Q: What does r²SCAN give for Tl₃GaP₄ [Pm]?
A: The atomic volume is 25.6 Å³/atom.

Q: What does HSE give for Au₃CoNi₂O₆ [C2/m] (remark: not the ground state; doubtful)?
A: The atomic volume is 11.3 Å³/atom.

Task: estimate the GGA-PBEsol result for NaGaGeO₄ [I-4].
Answer: atomic volume 14.3 Å³/atom

Experiment gives GaN (P63mc) a volume of 11.52 Å³/atom (diffraction).
Task: estimate the PET-MAD-S 1.6 (machine-learned potential) result for zinc-blende gallium nitride [F-43m].
Answer: atomic volume 11.4 Å³/atom

Task: estimate the vdW-DF3-opt1 result for silicon ditelluride [Ibam] (+0.75% biaxial strain in the (001) plane) (remark: without LO-TO splitting).
Answer: highest Γ-point phonon frequency 393 1/cm

In the lab, unstrained Ni3Si (Pm-3m) shows a band gap of 0 eV (metallic, no gap).
Q: What does HSE12s give for trinickel silicide [Pm-3m] (+4.5% shear strain between [110] and [001])?
A: The calculated bandgap is 0.00 eV.

Q: What does GGA-PBEsol give for Ca₂AgCd [P4/mmm] (remark: doubtful)?
A: The mean carrier speed at the Fermi energy is 5.123 10⁵ m/s.

Task: estimate the GGA-PBEsol result for Sr₂SnPbSi [Pm] (+2.4% biaxial strain in the (010) plane) (remark: without LO-TO splitting).
Answer: highest Γ-point phonon frequency 270 1/cm

Task: estimate the GGA-PBEsol result for Li₅HF₄ [R-3m] (+2% biaxial strain in the (0001) plane).
Answer: strain energy E_s 3.046 meV atom⁻¹ and mean biaxial stress (tension positive) 2.919 GPa

Task: estimate the r²SCAN result for NiZrF6 [Fm-3m] (+1.5% biaxial strain in the (001) plane) (remark: without LO-TO splitting).
Answer: highest Γ-point phonon frequency 648 1/cm

Q: What does LDA give for TlCdInBr6 [P312] (remark: doubtful: it relaxed to a cell whose proportions differ from the given one's by over 8%)?
A: The ΔE_f is -1.29 eV atom⁻¹.

Q: What does LAK give for AuCuAl2O4 [P-6m2]?
A: The ΔE_f is -2.25 eV atom⁻¹.

Q: What does MACE-MPA-0 (machine-learned potential) give for Rb₂Cu₂OSe [Amm2]?
A: The atomic volume is 28.9 Å³/atom.

Q: What does HSE give for ZrSiC₂ [P6₃mc]?
A: The calculated bandgap is 1.57 eV.

Task: estimate the RPA@r2SCAN result for La₂AlSi [Amm2].
Answer: ΔE_f -0.64 eV atom⁻¹

Q: What does evGW0@r2SCAN give for HfSSe [P3m1] (at 6 GPa)?
A: The calculated minimum direct band gap is 1.956 eV.

Task: estimate the GGA-PBEsol result for PtPd [P-6m2].
Answer: elastic stiffness coefficient c13 170.6 GPa, elastic stiffness coefficient c33 351.0 GPa, elastic stiffness coefficient c44 32.45 GPa, Poisson's ratio (Voigt–Reuss–Hill average) 0.389, v_L (polycrystal) 4.382 km s⁻¹ and polycrystalline shear wave velocity 1.871 km s⁻¹

Q: What does r²SCAN give for Zn3Se2Te [Pmm2]?
A: The ΔE_f is -0.73 eV atom⁻¹.

Task: estimate the HSE result for TiTaNiAu [P4mm] (remark: doubtful: it includes the strain energy of another functional's geometry).
Answer: ΔE_f -0.34 eV atom⁻¹

Task: estimate the PET-OMAD-S (machine-learned potential) result for Ag₃Tl₂BiO₆ [C2/m] (+1.6% biaxial strain in the (100) plane).
Answer: lowest q = 0 optical phonon frequency ν_opt (minus sign if imaginary) 13.41 1/cm

Task: estimate the r²SCAN result for ordered In₁.₅Ga₀.₅Sb [P-3m1].
Answer: N(E) within ~0.4 eV of E_F 0.352 states/eV per atom, highest Gamma-point phonon wavenumber of the calculated cell 115.0 1/cm and alloy formation enthalpy from the P63/mmc parent compounds In₂Sb and Ga₂Sb 11.30 meV atom⁻¹

Task: estimate the GGA-PBEsol result for Sr₂PbGe₃Sb₃As [Cm].
Answer: ΔE_f -0.33 eV atom⁻¹

In the lab, unstrained BaMgBiF (LaOAgS-type (1111) tetragonal, P4/nmm) shows a band gap of 0.9 eV (powder, diffuse reflectance).
Q: What does r²SCAN give for BaMgBiF [P4/nmm] (+2% biaxial strain in the (001) plane)?
A: The calculated minimum direct band gap is 1.374 eV.

Q: What does GGA-PBEsol give for Au₆Sb₃TeSe₂ [Cm]?
A: The mean Te–neighbor distance (3 nearest neighbors) is 2.728 Å and the mean Se–neighbor distance (3 nearest neighbors) is 2.675 Å.